Computed values

## Mn₂Pb₃Sr₂Zn in I4mm
SevenNet-0 (machine-learned potential) results
single-crystal elastic constant C44: 12.20 GPa

## F₆LuSc in P2/m, on the lattice of YLuF6
DFT-PBEsol results
calculated E_gap: 4.93 eV

## SSeSn in Imma
DFT-HSE06 results
calculated smallest direct gap: 1.100 eV

## VOF in R-3
revTPSS results
net spin moment: 0.67 μB/atom

## Sn3SiO8 in P2/m, at 20 GPa
DFT-PBEsol results
CBM effective mass: 0.28 m₀

## Hf₂MoS₈Sn in P3m1
DFT (LDA) results
remark: doubtful: it includes the strain energy of another functional's geometry
heat of formation: -1.12 eV atom⁻¹

## silver metaantimonate in R3̄, on the lattice of NaSbO3
DFT-r2SCAN results
calculated smallest direct gap: 0.500 eV
experimental value: unstrained AgSbO3 (Fd-3m): band gap = 2.3 eV (powder, spectroscopic ellipsometry)

## Al₆TaTi in Cmmm, -3% biaxial strain in the (010) plane
EAM (force field) results
total energy per atom referenced to zero strain: 7.664 meV per atom
mean in-plane stress σ∥ (positive = tensile): -2.606 GPa

## 4H-carborundum in P6₃mc, +4.5% biaxial strain in the (0001) plane
revPBE results
calculated smallest direct gap: 3.062 eV
experimental value: unstrained SiC (cubic, F-43m): smallest direct gap = 6.0 eV (300 K)

## GaInSSe, two-dimensional crystal, +2.4% uniaxial strain in its plane, at right angles to a shortest lattice vector
DFT-PBE results
total energy per atom referenced to zero strain: 2.600 meV per atom
uniaxial membrane stress (negative in compression): 1.236 N/m

## ordered Mo₀.₅W₀.₅O₃ in Amm2, +0.8% biaxial strain in the (001) plane
DFT-r2SCAN results
CBM effective mass: 0.44 m₀

## Ag₅NiSn₂ in Pmm2, +1% uniaxial strain along [100]
DFT-PBEsol results
D(E) averaged from about 0.2 eV below to about 0.2 eV above EF: 0.343 states/eV per atom

## Mg₃Se₂SnTe₂ in Pmmm, +2.25% uniaxial strain along [001]
DFT-r2SCAN results
D(E) averaged from about 0.2 eV below to about 0.2 eV above EF: 0.044 states/eV per atom
total energy per atom referenced to zero strain: 3.363 meV per atom
applied uniaxial stress (σ > 0 for tension): 1.885 GPa

## VPbS2 in P63/mmc, -1% biaxial strain in the (11-20) plane
DFT-r2SCAN results
volume: 19.9 Å^3/atom

## Mg₄N₄V in P4̄3m, -1.2% biaxial strain in the (110) plane
PET-OMat-S (machine-learned potential) results
total energy per atom referenced to zero strain: 2.749 meV per atom
mean in-plane stress σ∥ (positive = tensile): -3.014 GPa

## CIn₂Te in R3m, +2% biaxial strain in the (0001) plane, other dimensions held
DFT-PBEsol results
D(E) averaged from about 0.2 eV below to about 0.2 eV above EF: 0.018 states/eV per atom
total energy per atom referenced to zero strain: 8.269 meV per atom
mean in-plane stress σ∥ (positive = tensile): 2.669 GPa